Simulation summary

## Ru₃AsP (space group P3m1, No. 156), superlattice, 1/1 stacking
r2SCAN meta-GGA results
computed bandgap energy: 0.00 eV

## LaAg2AlIn (space group P4/mmm), 2 + 2 superlattice
r2SCAN meta-GGA results
computed bandgap energy: 0.00 eV

## SrY₂S₄ (space group P2/m, No. 10)
HSE06 hybrid DFT results
computed bandgap energy: 2.55 eV
experimental value: SrY2S4 (orthorhombic, Pnma): band gap = 3.1 eV

## CdHgOTe (space group I2₁2₁2₁, No. 24), superlattice, 1/1 stacking
optB86b-vdW results
computed bandgap energy: 0.00 eV

## ReSSe (space group F4̄3m, No. 216)
rSCAN results
computed bandgap energy: 0.58 eV
experimental value: ReSSe (alloy, P-1): optical gap = 1.39 eV (exciton peak in optical absorption)

## AgCuAlGaSe2Te2 (space group C2), 1 + 1 superlattice
WC results
computed bandgap energy: 0.54 eV

## Ba2MgCu3Sb2P2 (space group Pmm2), 1 + 1 superlattice
DFT-LDA results
computed bandgap energy: 0.00 eV

## ZrCuSiAs-type LaZnAsO (space group P4/nmm)
DD-r2SCANH results
computed bandgap energy: 1.42 eV
experimental value: band gap = 1.5 eV (tetragonal ZrCuSiAs-type, quoted from earlier work)